Crystal; Symmetry; System; Theory; Remark; Result; lab value
B33 CuZr; -; -; r2SCAN; -; net magnetic moment μ 0.00 μ_B/atom; -
wolframite-type MoNiO4; -; -; derived from harmonic phonons (r2SCAN, with PBEsol+U's Born charges); -; volumetric heat capacity at 298 K in the harmonic approximation (r2SCAN) 2.91 MJ/(m³·K); -
CsRb2Ag3Sb2 (cesium rubidium silver antimonide); R3m; -; r2SCAN; -; "computed direct band gap 1.72 eV; computed band gap with SOC 1.53 eV"; -
HfNO2Y; R3m; -; r2SCAN+rVV10; -; net magnetic moment μ 0.00 μ_B/atom; -
CaC2-type BaO2; -; -; r2SCAN+rVV10; -; ε(0) 13.0; static permittivity 10.7 (298 K, at 2 MHz)
Cs3PtC2; P-31m; -; PBEsol; -; "density 4.75 g/cm³; density of states at the Fermi level 0.22 per eV per atom"; -
Ta3GaB4 (tantalum gallium boride); P-6m2; -; r2SCAN; -; "density 12.24 g/cm³; energy relative to competing phases 62 meV atom⁻¹; crystal binding energy relative to isolated atoms 7.09 eV/atom; density of states at the Fermi level 0.27 per eV per atom"; -
AlCV2 MAX phase; P6_3/mmc; -; r2SCAN+rVV10; -; "density 4.97 g/cm³; energy relative to competing phases -41 meV atom⁻¹; crystal binding energy relative to isolated atoms 5.93 eV/atom; density of states at the Fermi level 0.58 per eV per atom"; density 4.81 g/cm³ (polycrystal)
C2O6TlY; R-3; -; r2SCAN; -; "density 4.67 g/cm³; energy relative to competing phases 13 meV atom⁻¹; crystal binding energy relative to isolated atoms 5.92 eV/atom"; -
CdSiTe4Tl2; I-42m; -; PBEsol; -; volume per atom 30.3 Å³/atom; -
SbB5As4O20; I-4; wavelength: 1064; crystal optics for second-harmonic generation (r2SCAN+rVV10's bands, shifted to HSE06's gap); -; "Poynting-vector walk-off ρ (optimal PM direction, λ = 1064 nm) 0.5 deg; birefringence at 1064 nm 0.022; min. phase-matched λ_2ω 497 nm"; -
K3V3O6(AsO4)2; P31m; -; r2SCAN, of the electrons alone, at long wavelengths; -; "real part of the refractive index 1.891; optical anisotropy Δn 0.394"; -
LaCeSi4 (lanthanum cerium silicide); P6/mmm; -; PBEsol; -; intrinsic resistivity at 300 K 28.3 micro-ohm cm; -
CNbO4; Cmmm; -; r2SCAN+D4; -; E_form -2.15 eV/atom; -
Sr3MoO6 (strontium molybdenum oxide); R-3; -; the static χ⁽²⁾, static, by perturbation theory; -; "maximum static nonlinear optical coefficient d over all directions for parallel polarisations 0.00 pm/V; d_powder(ω = 0) 0.00 pm/V"; -
AlAsO4; Cmmm; -; r2SCAN; -; volume per atom 8.9 Å³/atom; AlAsO4 (P3121): volume 13.66 Å³/atom (diffraction)
BGe2Nb3Sc3; P-62m; -; a learned potential, which relaxed it where DFT didn't; -; "MLIP-optimized volume 17.25 Å³/atom; MLIP formation energy of the MLIP-relaxed structure -0.506 eV/atom; ML-potential energy above competing phases at the potential's own optimised structure 203 meV atom⁻¹"; -
Br2NO2Rb3; P1; -; r2SCAN+rVV10; -; volume per atom 29.9 Å³/atom; -
rock salt GeTe; -; -; r2SCAN with independent particles and HSE06's gap; -; maximum theoretical power conversion efficiency (PCE) of a solar absorber layer 100 nm thick 13.7 %; -
ordered SrGeSe0.5S1.5; P2_1; -; r2SCAN; -; volume per atom 24.7 Å³/atom; -
Au3InSb2 (gold indium antimonide); Cmcm; -; r2SCAN+rVV10, for the best-conducting or the mean polarisation; -; energy ħω_pl of the lowest plasma resonance (highest-conductivity or mean polarisation) 12.37 eV; -
YAgO2 (yttrium silver oxide); R-3m; -; HSE06; -; ε(0) 9.6; -
K4H3Cl; Pm-3m; -; HSE06+D3; -; E_form -0.75 eV/atom; -
ClI2Ir; C2/m; -; r2SCAN+rVV10; -; "lowest optical phonon frequency at Γ 60 cm^-1; wavenumber of the highest vibrational mode at the Brillouin zone center with TO–LO splitting 289 cm^-1"; -
ordered Mg0.75Zn0.25Te; I-42m; -; r2SCAN+rVV10; -; "density 4.20 g/cm³; energy relative to competing phases 13 meV atom⁻¹; crystal binding energy relative to isolated atoms 3.04 eV/atom"; -
Ba7Ho2Ti7O24 (barium holmium titanium oxide); R3; -; r2SCAN; -; "electronic dielectric constant 4.94; lowest optical phonon frequency at Γ -60 cm^-1; wavenumber of the highest vibrational mode at the Brillouin zone center with TO–LO splitting 809 cm^-1"; -
K2TiGeSe4; Fddd; -; r2SCAN+rVV10; -; "density 3.40 g/cm³; crystal binding energy relative to isolated atoms 3.77 eV/atom"; -
CsYHgTe3 (cesium yttrium mercury telluride); Cmcm; -; r2SCAN, of the electrons alone, at long wavelengths; -; "optical anisotropy Δn 0.547; real part of the refractive index 2.609"; -
Cl3Ge2Li; P-3m1; -; HSE06; -; computed direct band gap 1.22 eV; -
Mg-Cu-Zn compound MgCuZn; P6_3/mmc; -; r2SCAN+rVV10; -; "density 5.71 g/cm³; crystal binding energy relative to isolated atoms 2.63 eV/atom; density of states at the Fermi level 0.264 per eV per atom"; -
Nd8O19Se9Ti8; C2/m; -; HSE06; 4f levels left out; computed E_g 1.43 eV; -
Pm2GeBr2; R-3m; -; scattering in proportion to the density of states in r2SCAN with spin-orbit coupling; -; "Seebeck coefficient α (no doping, 600 K, 1/τ ∝ DOS) -216 uV/K; n-type Seebeck coefficient S (n = 10²⁰ cm⁻³, T = 600 K, scattering rate ∝ DOS) -218 uV/K; Seebeck coefficient α at 600 K for 10²⁰ cm⁻³ hole doping with relaxation time τ ∝ 1/DOS 120 uV/K"; -